Compound, Symmetry, System, Functional, Calculated smallest direct gap [eV], experiment
ordered Ga0.5Al0.5N, No. 8, -, HSE06@PBE, 4.270, -
CdCl2, No. 115, -, HSE06@PBE, 4.252, "CdCl2 (R-3m): band gap 6.4 eV (single crystal, near-normal-incidence reflectance)"
MgCdZn4O6, Cm, -, DFT (PBE), 0.819, -
ordered Ga0.5Al0.5P0.5Sb0.5, No. 160, "(11-20) slab, t_film = 8.2 Å", HSE06@PBE, 1.736, -